formula; space group; case; method; result; expt.
ordered Ge0.125Sn0.875; No. 215; -; PW91; min. optical phonon freq. at Γ (imag. as negative) 38.31 cm⁻¹; -
ordered Sn0.5Si0.5O2; No. 65; +2.25% shear strain between [100] and [010]; PET-OMat-S (machine-learned potential); min. optical phonon freq. at Γ (imag. as negative) 146.8 cm⁻¹; -
SnSi2C3; No. 156; -; PW91; min. optical phonon freq. at Γ (imag. as negative) 134.5 cm⁻¹; -
HfSSe; -; 2D form, +1.6% uniaxial strain along a shortest lattice vector; DFT (LDA); min. optical phonon freq. at Γ (imag. as negative) 51.84 cm⁻¹; -
RbAlO2; Fd-3m; -; DFT (PBEsol); "min. optical phonon freq. at Γ (imag. as negative) -143.0 cm⁻¹; average ε∞ 2.842; n_avg (long-wavelength limit, mean over directions) 1.686; double refraction (ne − no) 0.000"; -
ordered Zr0.5Ti0.5N; No. 123; at 3 GPa; DFT (r2SCAN); min. optical phonon freq. at Γ (imag. as negative) 228.3 cm⁻¹; -
Li4NCl; No. 166; -3% biaxial strain in the (0001) plane; DFT (PBEsol); "min. optical phonon freq. at Γ (imag. as negative) 144.2 cm⁻¹; average ε∞ 4.159"; -
NbSe2; -; 2D form, -1.2% biaxial strain in its plane; DFT (PBE); min. optical phonon freq. at Γ (imag. as negative) 126.5 cm⁻¹; -
TiSiO4; Cmmm; -2% biaxial strain in the (001) plane; rigid-ion Morse (force field); min. optical phonon freq. at Γ (imag. as negative) -98.08 cm⁻¹; -
CsGeI2Br; No. 47; +2% biaxial strain in the (001) plane; DFT (PBE); min. optical phonon freq. at Γ (imag. as negative) -117.0 cm⁻¹; -
Al2Ir; No. 225; -; DFT (LDA); min. optical phonon freq. at Γ (imag. as negative) 249.8 cm⁻¹; -
VTiLa2O6; No. 225; -; DFT (LDA); min. optical phonon freq. at Γ (imag. as negative) -131.3 cm⁻¹; -
WS2; No. 194; +3% uniaxial strain along [11-20]; PBE+D3(BJ); "min. optical phonon freq. at Γ (imag. as negative) 27.35 cm⁻¹; average ε∞ 11.81; n_avg (long-wavelength limit, mean over directions) 3.437"; "unstrained WS2 (3R, R3m): electronic permittivity = 19 (in the basal plane, 298 K, derived from reflectance at 0.83 um); unstrained WS2 (P63/mmc): refractive index = 3.75 (at 1550 nm, in the basal plane, spectroscopic ellipsometry)"
CuPt-ordered GaP0.5As0.5; No. 160; +2.25% biaxial strain in the (0001) plane, other dimensions held; GFN1-xTB (tight binding); min. optical phonon freq. at Γ (imag. as negative) 60.82 cm⁻¹; -
ordered Mg0.5Zn0.5O; No. 164; -1.2% uniaxial strain along [11-20]; DFT (r2SCAN); min. optical phonon freq. at Γ (imag. as negative) 82.36 cm⁻¹; -
Pt2Ni2GeSi3; Pm; -; PET-OMat-S (machine-learned potential); min. optical phonon freq. at Γ (imag. as negative) 73.96 cm⁻¹; -
PdPtSi; No. 216; -; DFT (PBE); min. optical phonon freq. at Γ (imag. as negative) 167.2 cm⁻¹; -
1T-SnS2; -; +1% biaxial strain in the (0001) plane; PBE+D3(BJ); min. optical phonon freq. at Γ (imag. as negative) 196.3 cm⁻¹; -
CoMn6Mo; No. 187; -; MACE-MPA-0 (machine-learned potential); min. optical phonon freq. at Γ (imag. as negative) 56.78 cm⁻¹; -
TlAsS2; No. 166; -; DFT (r2SCAN); min. optical phonon freq. at Γ (imag. as negative) -93.37 cm⁻¹; -
Al3P2As; No. 25; +3.6% shear strain between [001] and [100]; DFT (PBE); min. optical phonon freq. at Γ (imag. as negative) 75.51 cm⁻¹; -
B4N3P; No. 44; -; PET-OMat-S+D3(BJ) (machine-learned potential); min. optical phonon freq. at Γ (imag. as negative) -130.4 cm⁻¹; -
ZrHf2Ge2O10; No. 160; -; PET-OMat-S (machine-learned potential); min. optical phonon freq. at Γ (imag. as negative) 46.50 cm⁻¹; -
In3AlP4; R3m; -; DFT (PBEsol); min. optical phonon freq. at Γ (imag. as negative) 43.83 cm⁻¹; -
Ga2Al2SbAs3; R3m; -; PET-MAD-S 1.6 (machine-learned potential); min. optical phonon freq. at Γ (imag. as negative) 48.60 cm⁻¹; -
GaAgSeTe; No. 123; -; DFT (r2SCAN); min. optical phonon freq. at Γ (imag. as negative) -86.06 cm⁻¹; -
AlTlCO; No. 186; -; DFT (r2SCAN); min. optical phonon freq. at Γ (imag. as negative) 10.52 cm⁻¹; -
Cu2InGaO4; P-3m1; +1.6% biaxial strain in the (10-10) plane; PET-OMat-S (machine-learned potential); min. optical phonon freq. at Γ (imag. as negative) 44.17 cm⁻¹; -
GdInPb; P63/mmc; -; PET-OMat-S (machine-learned potential); min. optical phonon freq. at Γ (imag. as negative) -33.36 cm⁻¹; -
C40 CrSi2; P6222; +3% uniaxial strain along [0001]; DFT (PBEsol); min. optical phonon freq. at Γ (imag. as negative) 202.7 cm⁻¹; -
InGaP2; P3m1; -; PET-OMat-S (machine-learned potential); min. optical phonon freq. at Γ (imag. as negative) 59.93 cm⁻¹; -
ordered Al0.75Ga0.25N; No. 221; at 6 GPa; DFT (PBEsol); min. optical phonon freq. at Γ (imag. as negative) 233.4 cm⁻¹; -